Simulation summary

Formula, Symmetry, System, Method, Atomic volume [Å^3/atom], experiment
orthorhombic In2WO6, "P21212, #18", -, r2SCAN meta-GGA, 12, -
tetragonal BaNi5InP2, "P4/mmm, #123", -, r2SCAN meta-GGA, 16, -
hexagonal GdMg2, "P6/mmm, #191", -, GGA-PBE, 26, GdMg2 (Fd-3m): volume = 26.04 Å³/atom (diffraction)
monoclinic RbNaB2O4, "P21/m, #11", -, r2SCAN+rVV10, 14, -
triclinic ordered PBr1.5Cl1.5, "P1, #1", -, r2SCAN+D4, 31, -
NiPt2B, C2/m, -, r2SCAN meta-GGA, 12, -
tetragonal Sr2MnTiO6, "P4/mmm, #123", -, r2SCAN+U, 11, -
tetragonal CsFeF4, "P4/mbm, #127", -, r2SCAN+rVV10, 16, -
monoclinic Na2AgF6, "P21/c, #14", -, r2SCAN+rVV10, 14, -
NaPbP2Se6, P21, no spin, r2SCAN meta-GGA, 26, -
K35F39, I4/mmm, -, r2SCAN+rVV10, 18, -
tetragonal UCu2Si2, "I4/mmm, #139", -, GGA-PBE, 16, volume = 15.75 Å³/atom (diffraction)
orthorhombic Cs3Mg2HgBi3, "Pmmn, #59", -, r2SCAN+rVV10, 38, -
tetragonal KB5C, "P4mm, #99", -, r2SCAN meta-GGA, 10, -
tetragonal Pd5Au2Tl, "P4/mmm, #123", -, r2SCAN meta-GGA, 16, -
orthorhombic UFeSi, "Pnma, #62", -, GGA-PBE, 15, volume = 16.23 Å³/atom (diffraction)